crystal & space group & system & theory & remark & result & lab value \\
\hline
tetragonal SiO$_2$(110) & I$\bar{4}$ & film 12.5 angstroms in thickness & HSE06@PBE & - & computed minimum vertical band gap 5.649 eV & bulk SiO2 (P42/mnm): optical gap = 8.75 eV (single crystal, 290 K, optical absorption threshold) \\
orthorhombic ordered Zr$_{0.5}$Ti$_{0.5}$Si$_2$(010) & Amm2 & film 7.2 angstroms in thickness & DFT-LDA & - & work function Φ 4.29 eV & - \\
Ga2AlNAs2 & Imm2 & Zn substituting for Ga (next to 4 As), 1 in 10 & PBE+D3 & doubtful: it includes the strain energy of another functional's geometry & substitution energy 0.33 eV & - \\
W2GeSi3 & Cmmm & Nb substituting for W (next to 10 Si), 1 in 8 & DFT (PBEsol) & - & DOS within ~0.4 eV of E$_F$ 0.202 states/eV per atom & - \\
trigonal Cs$_5$AgSe$_3$ & P31m & neutral Ag-on-Cs antisite (Ag$_{Cs}$) (3-fold site), 27-atom simulation cell & HSEsol & - & computed largest energy gap near the Fermi level 1.654 eV; computed HOMO-LUMO energy gap ΔE$_{HL}$ 1.654 eV & - \\
trigonal BaMg$_2$Bi$_2$ & P$\bar{3}$m1 & In replacing Mg (In$_{Mg}$), 16.7% In-doped, under +1.5% (0001) epitaxial strain & HSE06 hybrid DFT & - & computed HOMO-LUMO energy gap ΔE$_{HL}$ 0.000 eV & - \\
hexagonal La$_2$O$_2$S(10$\bar{1}$1) & - & film 12.4 angstroms in thickness & r2SCAN meta-GGA & - & surface energy per unit area 0.63 J m⁻² & - \\
GeSb2Te4 & - & sheet & HSE06@PBE & - & computed E$_{gap}$ 1.10 eV & - \\